PBE+D3 run on xenotime O4PTm finished: V/N = 11.6 A^3/atom; vs experiment: volume = 11.62 Å³/atom (diffraction)
PBE run on RbSb (space group P212121, #19) finished: a = 7.358 angstrom, lattice constant b = 7.500 angstrom, lattice parameter c = 13.027 angstrom; vs experiment: a = 7.315, b = 7.197, c = 12.815 Å (on the paper's own axes)
HSE06+D3 run on ilmenite FeO3Ti (space group R-3, #148) (remark: D3 may have made this false; near a switch in D3) finished: K0 = 197 GPa; vs experiment: bulk modulus = 177 GPa (ilmenite, K' fixed at 4, high-pressure X-ray diffraction)
SCAN run on Bi4Ce3Pd3 (space group I-43d, #220) finished: net spin moment = 0.00 μB/atom
HSE06 run on BaCoF4 (space group Cmc21, #36) finished: a = 4.182 angstrom, lattice constant b = 14.809 angstrom, lattice parameter c = 5.913 angstrom; vs experiment: a = 4.21 Å (on the paper's own axes)
r2SCAN run on B27 SiTi finished: ΔHf = -0.79 eV per atom; vs experiment: formation enthalpy = -164.6 kJ/mol (298 K)
r²SCAN0 run on orthorhombic CaCl2 (space group Pnnm, #58) finished: theoretical energy band gap = 8.14 eV; vs experiment: band gap = 10.5 eV (single crystal, XPS and quantum yield)
r2SCAN run on B2 YMg (space group Pm-3m) finished: shear modulus of a randomly oriented polycrystal = 26.6 GPa, polycrystalline Young's modulus E = 66.6 GPa, isotropic Poisson's ratio = 0.251, c11 = 60.3 GPa, c33 = 60.3 GPa, c44 = 45.5 GPa; vs experiment: shear modulus = 26.8 GPa (Voigt average from measured stiffnesses), C11 = 53.3 GPa, C44 = 39 GPa